Calculated properties

At the DFT (r2SCAN) level, CaIrO₃ (calcium iridate) (space group R-3) (remark: the magnetic order is undecided) shows a maximum local magnetic moment of 0.45 Bohr magnetons, a volume magnetization μ_0M of 0.00 T, a magnitude of the spin polarisation P at the Fermi energy of 0.00 % and an energetic preference for ferromagnetism over the lowest-lying alternative ordering of -1 meV per magnetic atom. Experimentally, CaIrO3 (Cmcm) has a saturation moment per atom of 0.008 μB (polycrystal, 5 K, SQUID magnetometry).
At the DFT (r2SCAN) level, the (010) surface of HfNb₈WC₈H₂ (space group Cm) (remark: on (010), N next to Hf and Nb, H to C) shows a NH₃ dissociated-state energy with the fragments next to each other (r2SCAN meta-GGA) of -0.63 eV.
According to DFT (r2SCAN), Ba₆Mg₁₉Al₄ (space group Immm) has a mass per unit volume of 2.81 g/cm^3, an energy relative to competing phases of 0 meV/atom, an atomisation energy per atom of 2.16 eV atom⁻¹ and a total density of states (TDOS) at E_F of 0.41 per eV per atom.
According to DFT (r2SCAN), Pd₆Pb₂B (space group Fm-3m) has a shear modulus of 18 GPa and a Young's modulus E of 51 GPa.
According to DFT (r2SCAN), the (103) surface of ScZr₂Ge₃ (space group Cmcm) has a surface energy of 1.2 J m⁻².
At the hybrid DFT (HSE06) level, ZnAl6As4Se4 (space group I-42m) shows a calculated electronic band gap of 2.5 eV.
At the DFT-PBEsol level, Ba₃NiNb₂O₉ (barium nickel niobate) (space group P6₃/mmc) shows a net spin moment of 0.0 μB/atom. In the lab, Ba3NiNb2O9 (P-3m1) shows a saturation moment per atom of 0.1467 μB (polycrystal, in a saturating field, 1.4 K, high-field DC magnetization).
According to G0W0 with spin-orbit coupling, Lu₃O₃(OH)Se (space group R-3m) has a calculated electronic band gap of 3.5 eV.
According to DFT (r2SCAN), Y₇Mg₁₃ (space group P4/nmm) has a net spin moment of 0.0 μB/atom.
At the DFT (r2SCAN) level, the (0001) surface of Ni₃AuN (space group P6₃/mmc) (without spin polarization) shows a surface energy of 1.4 J m⁻².
At the r2SCANh level, Ag₂₃InBAs₇S₃₂ (space group Cm) shows a net spin moment of 0.0 μB/atom.
At the RPBE level, the (101) surface of Ag₂BiCu₄O₈ (space group I4/mmm) (slab: large) shows an adsorption energy of atomic oxygen at the GGA-RPBE level of 2.82 eV, a RPBE E_ad(OOH) of 4.10 eV and a RPBE adsorption energy of O relative to that of OOH of -1.28 eV.
At the DFT (r2SCAN) level, Cu₃TaSeS₃ (space group R3m) shows a formation energy of -0.7 eV atom⁻¹.
At the DFT (r2SCAN) level, LaTh₂Ru₃ (space group P2/c) shows a shear modulus of 27 GPa and a Young's modulus E of 75 GPa.
At the DFT (r2SCAN) level, Ac₂O₃ (actinium sesquioxide) (space group Pbcn) shows a V/N of 19 Å^3/atom. When Ac2O3 (P-3m1) is measured, the volume is 18.16 Å³/atom (diffraction).
According to DFT (r2SCAN), Ca₁₂Si₃O₁₆(OH)₄ (space group P2₁2₁2) has an energy relative to competing phases of 39 meV/atom.
According to DFT (r2SCAN), interstitial O in Zr2Ge (space group I4/mcm) (remark: in a cell of 18 atoms) has a binding energy E_b of one inserted O atom of 4.52 eV and a volume change on inserting one O atom of 7.7 Å3.
According to DFT (r2SCAN), Ti₃B₄ (space group Immm) has a B_0 of 233 GPa.
According to r2SCAN+rVV10, the (01-12) surface of Na₂Sr₇O₈ (space group R-3m) (remark: from the mean of two faces 0.9 eV apart) has an electron affinity χ from a semilocal functional of -0.23 eV and a semi-local DFT ionization potential (IP) of 3.67 eV.
At the DFT (r2SCAN) level, Ba₁₂Zr₉Mo₂O₃₆ (space group P-3m1) shows a mass per unit volume of 6.11 g/cm^3, an energy relative to competing phases of 15 meV/atom and an atomisation energy per atom of 6.60 eV atom⁻¹.
According to DFT (r2SCAN), the (110) surface of chalcopyrite copper gallium ditelluride has an IP of 4.9 eV.
At the r2SCAN+U level, Cs₂Ba₂Mn₃TeO₁₂ (space group P-3m1) shows a V/N of 16 Å^3/atom.
According to DFT (r2SCAN), TiRu4Si5 (space group P4/mmm) has a shear modulus of 126 GPa and a Young's modulus E of 317 GPa.
According to HSE06+MBD-FI (on r2SCAN+D4's structures), chalcostibite CuSbS2 (space group Pnma) (scheme: MBD-FI, parts: layers) has a HSE06+MBD-FI exfoliation energy of 48.6 meV/Å^2.